DFT results

In the lab, unstrained BN (hexagonal, P63/mmc) shows a band gap of 6.4 eV (approximate). rVV10 predicts that h-BN in P63/mmc (+4.5% shear strain between [11-20] and [1-100]) has a calculated band gap of 4.00 eV.
hybrid DFT (HSE06) predicts that Ti3RhCo2 in P4/mmm has a calculated band gap of 0.00 eV.
DFT (PBEsol) predicts that HfMg in P4/nmm (lattice parameters set to HfCd values) has a calculated band gap of 0.00 eV.
GLLB-SC gives BaHf2O6Sr in R3 a calculated band gap of 8.12 eV.
When GeS2 (amorphous) is measured, the optical gap is 3.15 eV. HSE06+D3(BJ) predicts that GeS2 (germanium disulphide) in P4_2/nmc has a calculated band gap of 2.37 eV.
hybrid DFT (HSE06) gives MoNZr in P4/nmm ([110] axis strained uniaxially by -1%) a calculated band gap of 0.00 eV.
hybrid DFT (HSE06) gives OSn2V6 in Fm-3m a calculated band gap of 0.00 eV.
In experiments on unstrained BiCuOS0.5Se0.5 (alloy, P4/nmm), the band gap is 0.89 eV (infrared diffuse reflectance). DFT-LDA gives Bi2Cu2O2SSe in P4mm ([001] axis strained uniaxially by +2.4%) a calculated band gap of 0.40 eV.